{"formula": "BAlPSb", "sg": "Pmm2", "xc": "WC", "density of states within about 0.4 eV of the Fermi energy [states/eV per atom]": 0.267}
{"formula": "InAu2Mn", "sg": "Pmmm", "xc": "DFT-r2SCAN", "density of states within about 0.4 eV of the Fermi energy [states/eV per atom]": 0.367, "highest spin moment of any atom [Bohr magnetons]": 4.201}
{"formula": "CrMo4Si3", "sg": "I4/mcm", "case": "(100) biaxial strain, ε = +0.5%", "xc": "DFT-PBEsol", "density of states within about 0.4 eV of the Fermi energy [states/eV per atom]": 0.707, "total energy per atom referenced to zero strain [meV per atom]": 0.968, "average in-plane stress (σ_xx + σ_yy)/2 (tensile > 0) [GPa]": 2.277}
{"formula": "BiPd2", "sg": "Cmc2_1", "case": "keeping the Pd2Sb lattice", "xc": "DFT-r2SCAN", "density of states within about 0.4 eV of the Fermi energy [states/eV per atom]": 0.302, "G_Hill [GPa]": 36.50, "Young's modulus (Voigt–Reuss–Hill average) [GPa]": 102.3, "Poisson's ratio from the Hill-averaged bulk and shear moduli": 0.401, "isotropic aggregate V_P [km/s]": 4.085, "transverse sound velocity v_t of the polycrystalline aggregate [km/s]": 1.658}
{"formula": "Pt3Fe8Ni", "sg": "P2/m", "xc": "DFT-PBEsol", "density of states within about 0.4 eV of the Fermi energy [states/eV per atom]": 1.079, "DOS spin polarization near E_F [%]": -23.34, "G_Hill [GPa]": 75.10, "Young's modulus (Voigt–Reuss–Hill average) [GPa]": 199.7, "highest spin moment of any atom [Bohr magnetons]": 2.724, "Poisson's ratio from the Hill-averaged bulk and shear moduli": 0.329}
{"formula": "Bi4Zn2CaBa", "sg": "Imma", "case": "keeping the BaCaCd2Bi4 lattice", "xc": "DFT-PBEsol", "remark": "doubtful", "density of states within about 0.4 eV of the Fermi energy [states/eV per atom]": 0.412}
{"formula": "GaPt2Cr", "sg": "P4/mmm", "xc": "v2-sregTM", "density of states within about 0.4 eV of the Fermi energy [states/eV per atom]": 0.383, "highest spin moment of any atom [Bohr magnetons]": 3.387}
{"formula": "CeCuHf2N4", "sg": "Cmcm", "case": "+1.6% biaxial strain in the (001) plane", "xc": "DFT-PBEsol", "density of states within about 0.4 eV of the Fermi energy [states/eV per atom]": 0.928, "DOS spin polarization near E_F [%]": 42.23, "highest spin moment of any atom [Bohr magnetons]": 0.389, "total energy per atom referenced to zero strain [meV per atom]": 9.432, "average in-plane stress (σ_xx + σ_yy)/2 (tensile > 0) [GPa]": 7.603}
{"formula": "Cu4O3", "sg": "I4_1/amd", "xc": "DFT-PBEsol", "density of states within about 0.4 eV of the Fermi energy [states/eV per atom]": 0.443, "DOS spin polarization near E_F [%]": 3.53, "highest spin moment of any atom [Bohr magnetons]": 0.261, "experiment": "ordered moment 0.46 μB (for Cu, on Cu²⁺, the only magnetic site, by neutron diffraction, on a natural single crystal)"}
{"formula": "CrPbCs2Cl6", "sg": "Fm-3m", "case": "FM state", "xc": "rMS-RPBEl", "density of states within about 0.4 eV of the Fermi energy [states/eV per atom]": 0.200, "DOS spin polarization near E_F [%]": 100, "highest spin moment of any atom [Bohr magnetons]": 3.655}
{"formula": "C16H8Br8GaS4Se8", "sg": "C2/c", "case": "+1% uniaxial strain along [001], other dimensions held", "xc": "rVV10", "density of states within about 0.4 eV of the Fermi energy [states/eV per atom]": 0.073}
{"formula": "Mo4SiGe", "sg": "Pmc2_1", "xc": "HSEsol", "density of states within about 0.4 eV of the Fermi energy [states/eV per atom]": 0.584}